Calculated properties

[DFT-r2SCAN] CuRu₃Ti₄ (space group Pmmm, orthorhombic), Sc substitutional on Ti (next to 4 Cu and 4 Ru), 1 of 16 replaced: electronic DOS in a window of about ±0.4 eV centered on the Fermi energy = 0.575 states/eV per atom
[r²SCAN+SOC] PdTi₆Sb (space group Pm3̄, cubic), Mg substitutional on Ti, x_Mg = 8.33%: electronic DOS in a window of about ±0.4 eV centered on the Fermi energy = 1.056 states/eV per atom
[DFT-r2SCAN] Al₃Pt₄La₂Si (space group C222, orthorhombic), Ga substitutional on Pt (site 3 of 3), 1 of 12 replaced: electronic DOS in a window of about ±0.4 eV centered on the Fermi energy = 0.524 states/eV per atom
[DFT-r2SCAN] osbornite (TiN), Al substitutional on Ti, 1 of 16 replaced: electronic DOS in a window of about ±0.4 eV centered on the Fermi energy = 0.378 states/eV per atom
[DFT-HSE06] MnB₂ (space group P6/mmm, hexagonal) (remark: not the ground state): electronic DOS in a window of about ±0.4 eV centered on the Fermi energy = 0.243 states/eV per atom, spin polarization near E_F = 48.58 %, highest spin moment of any atom = 3.002 μ_B [measured: ordered moment 2.6 μB (powder, for Mn, neutron diffraction)]
[DFT-r2SCAN] Co₃FeB₄ (space group Pm, monoclinic): electronic DOS in a window of about ±0.4 eV centered on the Fermi energy = 0.447 states/eV per atom, spin polarization near E_F = -24.51 %, highest spin moment of any atom = 1.669 μ_B
[r²SCAN+rVV10] Al₃ZnAg₄Ca₂ (space group P4̄m2, tetragonal): electronic DOS in a window of about ±0.4 eV centered on the Fermi energy = 0.445 states/eV per atom
[DFT-r2SCAN] NiAs-type PtSn (space group P63/mmc), Co substituting for Sn, 1 in 16: electronic DOS in a window of about ±0.4 eV centered on the Fermi energy = 0.392 states/eV per atom, spin polarization near E_F = -11.03 %, total magnetic moment per cell = 2.515 μ_B, highest spin moment of any atom = 2.363 μ_B
[r²SCAN+rVV10] Co₂CaSiP (space group I4mm, tetragonal), Fe substitutional on Co, 1 of 10 replaced: electronic DOS in a window of about ±0.4 eV centered on the Fermi energy = 0.502 states/eV per atom
[DFT-PBEsol] CuAg₂SbTe₄ (space group I4̄2m, tetragonal), Zn substitutional on Cu, 1 of 5 replaced: electronic DOS in a window of about ±0.4 eV centered on the Fermi energy = 0.447 states/eV per atom
[optB88-vdW] Pt₃PdZr₄Ge₄ (space group Pm, monoclinic): electronic DOS in a window of about ±0.4 eV centered on the Fermi energy = 0.307 states/eV per atom
[optB88-vdW] Pt₃Mo₈W (space group P2/m, monoclinic): electronic DOS in a window of about ±0.4 eV centered on the Fermi energy = 0.858 states/eV per atom